Simulation summary

[BEEF-vdW] clinopyroxene CaFeSi2O6: elastic constant C33 = 219 GPa, elastic constant C44 = 41.9 GPa, elastic constant C66 = 43.0 GPa
[r2SCAN+D3] zinc blende ZnS (space group F-43m): static permittivity = 8.3; vs observed: static permittivity = 8.32 (cubic)
[revPBE] Sr2InNbO6 (space group P21/c) (remark: of the electrons alone, at long wavelengths): refractive index = 2.18, birefringence = 0.00965
[HSE06+D3] perovskite lanthanum rhodate: lattice constant a = 5.653 Å, lattice constant b = 7.813 Å, lattice constant c = 5.456 Å; vs observed: a = 5.7, b = 7.897, c = 5.524 Å (294 K, diffraction, on the paper's own axes)
[vdW-DF2] hexagonal WB4 (tungsten tetraboride) (space group P63/mmc): bulk modulus = 268 GPa; vs observed: WB4 (hexagonal hP10, P63/mmc): bulk modulus = 262.5 GPa (single crystal, 295 K, single-crystal X-ray diffraction under pressure to 54 GPa)
[RPBE] SrGa2S4 (space group Fddd): energy of formation = -1.13 eV/atom
[r2SCAN+rVV10] Ni3P (space group I-4): cohesive energy = 5.02 eV per atom
[vdW-DF3-opt2] hexagonal Laves phase YOs2: lattice constant a = 5.283 Å, lattice constant c = 8.841 Å; vs observed: a = 5.307, c = 8.786 Å (MgZn2 type (C14))